Simulation summary

Pt6TaW (P-6m2) / DFT (LDA) / density of states within about 0.2 eV of the Fermi level 0.426 states/eV per atom
C4Nb2TaTi (Pmm2) / DFT-PBEsol / bulk modulus 314 GPa
AgGa2LiS4 (I-42m) / AM05 / calculated band gap 1.5 eV
B1 SSr / DFT (r2SCAN) / volume 28 Å³/atom [measured: volume = 27.26 Å³/atom (diffraction)]
CaMgS2 (Cmcm) / DFT (r2SCAN) / formation energy -2.0 eV/atom
LaAgMo2O8 (I-4), at 20 GPa / MACE-MPA-0 (machine-learned potential) / volume 12 Å³/atom
Co2GaMg3 (P4/mmm) / hybrid DFT (HSE06) (remark: doubtful: it relaxed to a cell whose proportions differ from the given one's by over 8%) / elastic constant C13 49.71 GPa / elastic constant C33 84.99 GPa / elastic constant C44 56.60 GPa / largest spin moment on one atom 1.931 μB / Poisson's ratio (Hill average) 0.254 / longitudinal speed of sound in a polycrystal 5.011 km/s
MnPtS4 (P-1) / rVV10 / bulk modulus 44 GPa
Cu2Ta3 (I4/mmm) / DFT-PBEsol / lowest optical phonon at the zone centre (negative if imaginary) 98.48 cm⁻¹
GaO4P (I-4) / hybrid DFT (HSE06) / formation energy -2.3 eV/atom [measured: GaO4P (trigonal, P3121): formation enthalpy = -1413 kJ/mol]
CaO2 (Immm) / hybrid DFT (HSE06) / volume 13 Å³/atom
Co2GaGe (Fm-3m) / PBEsol+DMFT / calculated band gap 0.0 eV
La2N3Ni2O (Fmmm) / GAM (remark: doubtful: it includes the strain energy of another functional's geometry) / energy of mixing from LaNiO2 and LaNiN2 in the P4/mmm structure -22.16 meV/atom
Mg2Cd2Te3S (Pm) / PET-MAD-S 1.6 (machine-learned potential) / shear modulus (Hill average) 8.99 GPa / Young's modulus (Hill average) 23.66 GPa / highest zone-centre vibration of the computed cell 319.0 cm⁻¹ / energy of mixing from MgCdTe2 and MgCdS2 in the Pm structure 2.912 meV/atom / Poisson's ratio (Hill average) 0.317 / longitudinal speed of sound in a polycrystal 2.827 km/s
AgGaHg2S2Se2 (Cm) / r²SCAN+SOC / volume 25 Å³/atom
AlTaZn2 (P4/mmm) / DFT (r2SCAN) / density of states within about 0.2 eV of the Fermi level 0.214 states/eV per atom
Be3S3SeZn (P3m1) / DFT (r2SCAN) / volume 16 Å³/atom
Li2O4SbTl (I-42m) / GAM / static dielectric constant 13
Ti2BTe (R-3m), on the lattice of Hf2BTe / DFT-PBEsol / density of states within about 0.2 eV of the Fermi level 0.769 states/eV per atom / mean Fermi velocity 2.867 10⁵ m/s / Drude plasma energy (mean over directions) 3.376 eV / Drude plasma energy (in the basal plane) 3.967 eV / Drude plasma energy (along c) 1.647 eV / resistivity times mean free path, ρλ (mean over directions) 14.02 10⁻¹⁶ Ω m²
BaY2O4 (Fd-3m) / BEEF-vdW / hole mass (harmonic mean over directions) 1.510 m_e / shear modulus (Hill average) 33.25 GPa / Young's modulus (Hill average) 89.84 GPa / elastic constant C11 127.5 GPa / elastic constant C12 87.12 GPa / elastic constant C44 46.41 GPa [measured: BaY2O4 (orthorhombic, Pnma): Young's modulus = 108 GPa]
AlPSe3 (C2/m) / rVV10 / shear modulus (Hill average) 10.11 GPa / Young's modulus (Hill average) 26.62 GPa / Poisson's ratio (Hill average) 0.316
ordered W0.5Mo0.5S0.25Se1.75 (P3m1) / hybrid DFT (HSE06) / calculated band gap 0.9 eV
MoNb3W4 (Cm), (001) in-plane biaxial strain of +1.5%, no out-of-plane cell relaxation / DFT-PBEsol / lowest optical phonon at the zone centre (negative if imaginary) 138.5 cm⁻¹
C3HfV2 (P-3m1) / SevenNet-l3i5 (machine-learned potential) / elastic constant C44 188.7 GPa / Poisson's ratio (Hill average) 0.267 / longitudinal speed of sound in a polycrystal 7.615 km/s / transverse speed of sound in a polycrystal 4.296 km/s / elastic Debye temperature 657.6 K